Hg2O [Pn-3m, #224] | r2SCAN meta-GGA | volume 23 Å³/atom
GaP [P63/mmc, #194] | rev-vdW-DF2 | elastic constant C33 16.04 GPa | elastic constant C44 2.54 GPa | Poisson's ratio (Hill average) 0.322; vs measured: GaP (zincblende, F-43m): Poisson's ratio = 0.307
ScGaO3 [P63/mmc, #194] | r2SCAN meta-GGA | hole mass (harmonic mean over directions) 1.117 m_e
Sr3HfSn2O9 [P4/mmm, #123] | SevenNet-0 (machine-learned potential) | elastic constant C44 73.14 GPa | Poisson's ratio (Hill average) 0.259 | longitudinal speed of sound in a polycrystal 6.320 km/s | transverse speed of sound in a polycrystal 3.605 km/s | elastic Debye temperature 494.7 K
Sn4GeSi7 [Cm] | PET-OMat-S (machine-learned potential) | bulk modulus 58 GPa
rock salt ScN [Fm-3m, #225], +0.75% shear strain between [001] and [110] | DFT (PBE) | energy relative to the unstrained cell 0.321 meV/atom | shear stress 1.218 GPa
ordered Mg0.4Zn0.6Se0.4Te0.6 [R3m, #160] | r2SCAN meta-GGA | energy of formation -0.9 eV/atom
V3Mn3Sn2 [Pm], at 5 GPa | DFT (PBEsol) | net moment 0.4 μB/atom
zinc blende CdSe, +1.5% shear strain between [001] and [110] | Stillinger-Weber (force field) | energy relative to the unstrained cell 0.697 meV/atom | shear stress 0.536 GPa
ordered Sn0.125Si0.875C [R3m, #160], +2% uniaxial strain along [11-20] | DFT (PBE) | mean transverse strain -0.307 %
Ni3Cu3Sn2 [Pm], at 2.5 GPa | MACE-MPA-0 (machine-learned potential) | volume 13 Å³/atom
Pb7SeTe6 [C2/m, #12] | PET-OMat-S (machine-learned potential) | shear modulus (Hill average) 17.64 GPa | Young's modulus (Hill average) 45.59 GPa
NbP [F-43m, #216] | PW91 | density of states within about 0.2 eV of the Fermi level 1.012 states/eV per atom | mean Fermi velocity 3.122 10⁵ m/s
CdI2-type MgBr2 [P-3m1], -0.5% biaxial strain in the (0001) plane | PBE+D3(BJ) | lowest optical phonon at the zone centre (negative if imaginary) 93.37 cm⁻¹ | mean electronic relative permittivity 3.444 | long-wavelength refractive index (mean over directions) 1.856
calcite CaCO3 [R-3c, #167], +0.75% shear strain between [1-100] and [0001] | WC | energy relative to the unstrained cell 0.073 meV/atom | shear stress 0.255 GPa
WPb2 [P6222], -1% biaxial strain in the (0001) plane | DFT (PBEsol) | volume 21 Å³/atom
MgSnO3 [Pca21, #29] | DFT (PBEsol) | calculated smallest direct gap 1.752 eV
NiPt [R-3m, #166], -1% biaxial strain in the (0001) plane | DFT (PBE) | net moment 0.5 μB/atom; vs measured: unstrained Ni0.5Pt0.5 (alloy, Fm-3m): saturation moment per atom = 0.22 μB (average moment per atom)
cubic perovskite KZnF3, -2.25% uniaxial strain along [001], other dimensions held | HSE06@PBE | calculated band gap 6.3 eV
P2Se3 [P21/c, #14] | PBE+D3(BJ) | lattice constant a 5.505 Å | lattice constant b 13.30 Å | lattice constant c 8.253 Å | density 4.040 g/cm³ | mean distance to the nearest neighbour 2.300 Å | β of the conventional cell 125.6 °
RhCu3 [Cmmm, #65], -0.75% biaxial strain in the (001) plane | DFT (PBEsol) | longest distance from Rh to its first shell of neighbours 2.611 Å | strain normal to the (001) plane 0.782 %
RuRh [P2/m], +0.75% biaxial strain in the (010) plane | DFT (PBE) | lattice constant a 6.447 Å | lattice constant b 2.710 Å | lattice constant c 6.461 Å | density 12.05 g/cm³ | mean distance to the nearest neighbour 2.645 Å | shortest distance from Rh to its first shell of neighbours 2.663 Å
Li2TiO3 [C2/c] | DFT (PBEsol) | volume 9 Å³/atom
WVO4 [Cmmm, #65] | DFT (PBE) | lattice constant a 6.644 Å | lattice constant b 6.854 Å | lattice constant c 2.862 Å | density 7.613 g/cm³ | mean distance to the nearest neighbour 1.967 Å | shortest distance from O to its first shell of neighbours 1.942 Å
ordered InP0.5As0.5 [P-4m2, #115] | GFN1-xTB (tight binding) | volume 27 Å³/atom
GaN, at 5 GPa | Tersoff (force field) | lowest optical phonon at the zone centre (negative if imaginary) 152.5 cm⁻¹
Ni, no spin | DFT (PBE) | energy relative to the ferromagnetic start 56.35 meV per Ni atom
ordered CdS0.25Se0.25Te0.5 [P3m1, #156] | r2SCAN meta-GGA | energy of formation -0.6 eV/atom
NaCdSb [Pnma], +2.4% biaxial strain in the (100) plane, other dimensions held | r2SCAN meta-GGA | calculated band gap 0.3 eV
anatase HfO2 [I41/amd] | DFT (PBEsol) | lowest optical phonon at the zone centre (negative if imaginary) 115.5 cm⁻¹ | mean electronic relative permittivity 4.140 | long-wavelength refractive index (mean over directions) 2.035 | birefringence (extraordinary less ordinary index) -0.025; vs measured: HfO2 (phase not stated): electronic permittivity = 4 (from refractive index squared), refractive index = 2.122 (at 589 nm)
PbGeCTe, sheet | DFT (PBEsol) | density of states within about 0.2 eV of the Fermi level 0.220 states/eV per atom
TiTaC2 [R-3m] | DFT (PBEsol) | volume 10 Å³/atom